Computed values

| Compound | Symmetry | System | Theory | Remark | Result | measured |
|---|---|---|---|---|---|---|
| (0001) hcp nickel surface | P6_3/mmc | 22.1-Å-thick slab | LDA | - | density of states within about 0.2 eV of the Fermi level 2.042 states/eV per atom; spin polarisation near the Fermi level -82.50 %; largest spin moment on one atom 0.640 μB | - |
| TiSiGe | F222 | - | GGA-PBE | - | density of states within about 0.2 eV of the Fermi level 0.374 states/eV per atom | - |
| (110) CuGa2 surface | Fm-3m | 8.1-Å-thick slab | GGA-PBEsol | - | density of states within about 0.2 eV of the Fermi level 0.400 states/eV per atom | - |
| GaCuSTe | Pm | free-standing 2D crystal, 2 ML | LDA | - | density of states within about 0.2 eV of the Fermi level 0.472 states/eV per atom | - |
| NbSSe | P-3m1 | - | LDA | - | density of states within about 0.2 eV of the Fermi level 0.889 states/eV per atom | - |
| (10-10) CoRe3 surface | P6_3/mmc | 9.2-Å-thick slab | GGA-PBE | - | density of states within about 0.2 eV of the Fermi level 0.882 states/eV per atom | - |
| (001) SnHfSe4 surface | I4_1/a | 3.4-Å-thick slab | GGA-PBE | doubtful | density of states within about 0.2 eV of the Fermi level 0.787 states/eV per atom | - |
| HfNbCN | P3m1 | (11-20) surface, 9.3 Å film | GGA-PBEsol | - | density of states within about 0.2 eV of the Fermi level 0.536 states/eV per atom | - |
| (100) PtHfGe2 surface | Pmn2_1 | 7.7-Å-thick slab | GGA-PBEsol | - | density of states within about 0.2 eV of the Fermi level 0.672 states/eV per atom | - |
| (010) Ta3CN2 surface | Amm2 | 13.8-Å-thick slab | GGA-PBE | - | density of states within about 0.2 eV of the Fermi level 0.369 states/eV per atom | - |
| zirconium monogermanide | - | thin (10-10)-oriented layer, about 10 Å thick, with aluminum in place of the outermost germanium | GGA-PBEsol | doubtful | density of states within about 0.2 eV of the Fermi level 0.760 states/eV per atom | - |
| (010) NiPtSi2 surface | Pmc2_1 | 5.9-Å-thick slab | LDA | - | density of states within about 0.2 eV of the Fermi level 0.614 states/eV per atom | - |
| (10-10) hcp hafnium metal surface | - | 8.2-Å-thick slab | GGA-PBE | - | density of states within about 0.2 eV of the Fermi level 1.264 states/eV per atom | - |
| (100) ordered Hf0.5Zr0.5Si2 surface | Pmma | 7.3-Å-thick slab | GGA-PBE | - | density of states within about 0.2 eV of the Fermi level 0.412 states/eV per atom | - |
| (100) Ni2CoSi6 surface | I4/mmm | 7.6-Å-thick slab | GGA-PBEsol | - | density of states within about 0.2 eV of the Fermi level 0.270 states/eV per atom | - |
| NiB | Cmcm | (001) surface, 10.4 Å film | r2SCAN+rVV10 | - | density of states within about 0.2 eV of the Fermi level 0.287 states/eV per atom | - |
| AgMo | P2_1/m | - | GGA-PBEsol | - | density of states within about 0.2 eV of the Fermi level 0.527 states/eV per atom | - |
| AlGaCu | F-43m | - | GGA-PBEsol | - | density of states within about 0.2 eV of the Fermi level 0.280 states/eV per atom; mean Fermi velocity 11.84 10⁵ m/s; shear modulus (Hill average) 47.17 GPa; Young's modulus (Hill average) 122.3 GPa; elastic constant C11 147.2 GPa; elastic constant C12 76.86 GPa | - |
| CuW | P4/mmm | - | GGA-PBEsol | - | density of states within about 0.2 eV of the Fermi level 0.787 states/eV per atom; mean Fermi velocity 4.879 10⁵ m/s | - |
| (111) Cu3Au-type Zn3Ti surface | - | 13.4-Å-thick slab | optB86b-vdW | - | density of states within about 0.2 eV of the Fermi level 0.784 states/eV per atom | - |
| Au | Im-3m | (110) surface, 11.5 Å film | GGA-PBEsol | - | density of states within about 0.2 eV of the Fermi level 0.309 states/eV per atom | - |
| (11-20) IrRu surface | P-6m2 | 8.2-Å-thick slab | rVV10 | - | density of states within about 0.2 eV of the Fermi level 1.568 states/eV per atom | - |
| TiNiSi4 | R-3m | (11-20) surface, 5.5 Å film | GGA-PBE | - | density of states within about 0.2 eV of the Fermi level 0.591 states/eV per atom | - |
| (100) IrTiSi2 surface | Pmn2_1 | 3.9-Å-thick slab | GGA-PBE | - | density of states within about 0.2 eV of the Fermi level 0.973 states/eV per atom | - |
| B20 manganese silicide | P2_13 | - | GGA-PBEsol | - | density of states within about 0.2 eV of the Fermi level 0.686 states/eV per atom; spin polarisation near the Fermi level -36.49 %; largest spin moment on one atom 0.963 μB | ordered moment = 0.4 μB (cubic B20, for Mn, 0 K) |
| (110) Al2Co2Ti surface | I4mm | 7.9-Å-thick slab | GGA-PBEsol | - | density of states within about 0.2 eV of the Fermi level 0.862 states/eV per atom | - |
| (110) indium metal surface | Im-3m | 8.1-Å-thick slab | PBE+D3 | - | density of states within about 0.2 eV of the Fermi level 0.542 states/eV per atom | - |
| TiMoSi2 | P-6m2 | (010) surface, 8.8 Å film | LDA | - | density of states within about 0.2 eV of the Fermi level 0.830 states/eV per atom | - |
| Ni3TeP3Cl3 | R3 | - | PBE+D3(BJ) | - | density of states within about 0.2 eV of the Fermi level 0.647 states/eV per atom | - |
| (110) NiPtGeSi surface | P4mm | 7.0-Å-thick slab | GGA-PBE | doubtful | density of states within about 0.2 eV of the Fermi level 0.274 states/eV per atom | - |
| HfTi2CN2 | I4/mmm | - | GGA-PBEsol | - | density of states within about 0.2 eV of the Fermi level 0.363 states/eV per atom; shear modulus (Hill average) 197.4 GPa; Young's modulus (Hill average) 478.0 GPa; elastic constant C11 509.6 GPa; elastic constant C12 170.2 GPa; elastic constant C13 117.6 GPa | - |
| NbZrBSi | R3m | - | WC | - | density of states within about 0.2 eV of the Fermi level 0.384 states/eV per atom; mean Fermi velocity 3.786 10⁵ m/s | - |